{"formula": "MnNi2V2O8", "sg": "Cmce, #64", "xc": "PBE+U", "lattice parameter along the a axis [Å]": 6.146, "length of lattice vector b [Å]": 11.53, "unit-cell edge length c [Å]": 8.484}
{"formula": "LiInPCl", "sg": "P-6m2, #187", "xc": "PBE", "lattice parameter along the a axis [Å]": 5.037, "unit-cell edge length c [Å]": 4.917, "density [g cm⁻³]": 2.892, "mean nearest-neighbour distance [Å]": 2.458}
{"formula": "YAgO2", "sg": "P6_3/mmc, #194", "case": "+2.4% biaxial strain in the (0001) plane", "xc": "PET-OMAD-S+D3(BJ) (machine-learned potential)", "strain energy [meV per atom]": 10.66, "average in-plane normal stress (+ tensile, − compressive) [GPa]": 4.308}
{"formula": "Co3PdGeSi3", "sg": "Pm, #6", "xc": "PET-OMat-S (machine-learned potential)", "remark": "without LO-TO splitting", "highest phonon wavenumber at q = 0 (without LO–TO splitting) [1/cm]": 414}
{"formula": "Sc2TiAlO6", "sg": "P4/mmm, #123", "xc": "PBE", "volume [Å³ per atom]": 10.6}
{"formula": "BaTaS3", "sg": "P6_3/mmc, #194", "xc": "LDA", "volume [Å³ per atom]": 21.7, "measured": "volume = 23.31 Å³/atom (diffraction)"}
{"formula": "RuCoNi2Ge4", "sg": "Pm, #6", "case": "-1.5% biaxial strain in the (001) plane", "xc": "optB86b-vdW", "mean density of states in a window of roughly ±0.4 eV centred on EF [states/eV per atom]": 0.409}
{"formula": "MoNiGe4", "sg": "R-3m, #166", "xc": "WC", "volume [Å³ per atom]": 16.6}